First-principles data

At the SevenNet-l3i5 (machine-learned potential) level, CoRu5Sn6 (C2/m) shows a formation energy of -0.11 eV/atom.

According to AM05+SOC, rhombohedral TaNi2ScO6 (R3) has a largest spin moment on one atom of 1.381 μB and a largest orbital moment on one atom, in size of 0.156 μB.

According to rVV10, tetragonal CSe2 (P42/mnm) (at 1.5 GPa) has a volume of 25.9 Å³/atom.

According to DFT-r2SCAN, orthorhombic AgIr7 (Fmm2) has a density of states within about 0.2 eV of the Fermi level of 1.018 states/eV per atom.

At the optB88-vdW level, orthorhombic AgF2 (Cmce) (under biaxial strain of +1.5% in the (010) plane) shows a calculated band gap of 0.00 eV. In experiments on unstrained AgF2 (alpha-AgF2, Pbca), the band gap is 2.2 eV (ceramic, spectroscopic ellipsometry).

According to TASK, rhombohedral AuBa2O2F (R-3m) has a calculated band gap of 3.63 eV.

According to DFT-PBEsol, tetragonal GaPt2Zr (P42/mmc) (remark: without LO-TO splitting) has a highest zone-center phonon frequency of 258 cm-1.

At the DFT-r2SCAN level, CuSn2Te3 (Immm) (on the lattice of AgSn2Te3) shows a density of states within about 0.2 eV of the Fermi level of 0.437 states/eV per atom.

At the SevenNet-0 (machine-learned potential) level, tetragonal Co4MoTi5 (P4/mmm) shows a bulk modulus of 174 GPa.

According to DFT-PBEsol, tetragonal ZrNH (P4222) has a formation energy of -1.01 eV/atom.

According to optPBE-vdW, monoclinic C18H19I2FeN6O3S2 (Cc) (remark: doubtful) has a formation energy of -0.18 eV/atom.

According to DFT-PBEsol, monoclinic PtPd5La2Si (Cm) has a formation energy of -0.91 eV/atom.